crystal; space group; case; experiment; theory; remark; result
rhombohedral Sc3HfIr8; #160; -; -; r2SCAN; -; "cell parameter a 5.202 Å; c 25.48 Å; D_calc 15.44 g/cm3; mean distance to the closest neighbouring atom 2.740 Å"
Cs2PNO6; Pm; -2% biaxial strain in the (100) plane; -; PET-MAD-S 1.6 (machine-learned potential); doubtful: it relaxed to a cell whose proportions differ from the given one's by over 8%; cell volume per atom 21.2 A^3/atom
CsPbCl2Br perovskite; #123; -2.4% biaxial strain in the (100) plane; -; PBEsol+D3(BJ); -; "E_strain 10.03 meV atom⁻¹; mean in-plane normal stress in the tension-positive convention -1.915 GPa"
tetragonal Co2Cu3Al5; #123; -; -; SevenNet-l3i5 (machine-learned potential); -; bulk modulus 138 GPa
51R-silicon carbide; -; -; SiC (P63mc): band gap 3.33 eV (optical); PBEsol; -; calculated Eg 1.88 eV
orthorhombic GeSiO4; #20; +2% uniaxial strain along [001], other dimensions held; -; HSE06@PBE; -; calculated Eg 6.14 eV
Heusler TiRu2Al; #225; -; -; PBE; -; formation energy per atom -0.74 eV/atom
trigonal Mo2SSeTe2; #156; +2% biaxial strain in the (0001) plane; -; r2SCAN+rVV10; -; "E_strain 10.42 meV atom⁻¹; mean in-plane normal stress in the tension-positive convention 3.710 GPa"
hexagonal Na2NF; #187; at 5 GPa; -; PBEsol; -; "cell parameter a 3.532 Å; c 9.458 Å; D_calc 2.568 g/cm3; mean distance to the closest neighbouring atom 2.069 Å"
monoclinic Cs2NiP2O7; #9; -; -; PBE+U; -; formation energy per atom -2.48 eV/atom
α-HAlO2; -; -; formation enthalpy -238.6 kcal/mol (diaspore); PBEsol; -; formation energy per atom -2.43 eV/atom
rhombohedral antimony selenide; -; -; Sb2Se3 (Pnma): bulk modulus 30 GPa (powder, pressure-volume equation of state); PET-MAD-S 1.6+D3(BJ) (machine-learned potential); -; bulk modulus 38 GPa
rhombohedral InGa2AlSb4; #160; -; -; PET-MAD-S 1.6 (machine-learned potential); -; bulk modulus 47 GPa
trigonal InGaAlP3; #156; -; -; PET-OMat-S (machine-learned potential); -; "modulus of rigidity (Hill average) 40.30 GPa; isotropic Young's modulus in the Voigt–Reuss–Hill (VRH) scheme 101.6 GPa; second-order elastic constant C11 128.7 GPa; second-order elastic constant C12 43.05 GPa; second-order elastic constant C13 36.62 GPa; second-order elastic constant C33 148.1 GPa"
AlB5N6; R32; +1.6% uniaxial strain along [11-20], other dimensions held; -; PBE+D3(BJ); -; "mean distance to the closest neighbouring atom 1.495 Å; shortest B nearest-neighbour distance 1.419 Å; longest B–X distance (X = first-shell neighbor) 1.532 Å"
orthorhombic Nb4CN3; #65; -; -; r2SCAN; -; "cell parameter a 6.279 Å; lattice parameter b 8.869 Å; c 3.135 Å; D_calc 8.097 g/cm3; mean distance to the closest neighbouring atom 2.182 Å; shortest Nb nearest-neighbour distance 2.138 Å"
Ba2Hf2P3Br3; P-6m2; -; -; LDA; -; electronic DOS in a window of about ±0.2 eV centered on the Fermi energy 0.252 states/eV per atom
trigonal HgMn5Se2Te4; #156; -; -; LDA; -; largest local spin magnetic moment μ_spin 4.787 μ_B
monoclinic ZrTi7N8; #12; +1% biaxial strain in the (001) plane, other dimensions held; -; PBEsol; -; "mean distance to the closest neighbouring atom 2.102 Å; shortest Zr nearest-neighbour distance 2.197 Å; longest Zr–X distance (X = first-shell neighbor) 2.200 Å"
Sc2RuBiO6; R3; -; -; MACE-MPA-0 (machine-learned potential); -; wavenumber of the lowest-lying optical phonon at the Brillouin zone centre (negative if imaginary) 101.5 cm⁻¹
monoclinic Ni3Sn2Sb2; #12; -; -; PBEsol; -; "cell parameter a 12.10 Å; lattice parameter b 4.022 Å; c 5.301 Å; D_calc 8.772 g/cm3; mean distance to the closest neighbouring atom 2.575 Å; β (conventional cell) 105.4 degrees"
monoclinic TaVSe5; #6; -; -; LDA+U; -; calculated Eg 0.00 eV
15R-zinc sulfide; #160; -1% biaxial strain in the (0001) plane; unstrained ZnS (15-layer polytype, R3m): volume 19.85 Å³/atom (diffraction); Stillinger-Weber (force field); -; cell volume per atom 19.6 A^3/atom
trigonal HfSSe; #156; -1.5% uniaxial strain along [0001]; -; GW (G₀W₀@PBE); -; calculated minimum direct energy gap 2.450 eV